According to r2SCAN+rVV10, orthorhombic Zr$_3$CoAu$_5$Al$_3$ (space group Imm2) has a cell volume per atom of 17.1 A^3/atom.
According to SevenNet-l3i5 (machine-learned potential), TiCo2Ga (space group Fm-3m) (+4.5% biaxial strain in the (001) plane) has a cell volume per atom of 12.7 A^3/atom. In experiments on unstrained TiCo2Ga (Fm-3m), the volume is 12.47 Å³/atom (diffraction).
According to MACE-MPA-0+D3(BJ) (machine-learned potential), LiZnAs (space group Cmc21) has a cell volume per atom of 16.3 A^3/atom.
According to r2SCAN, cubic IrBiTe (space group P2$_1$3) has a cell volume per atom of 23.6 A^3/atom.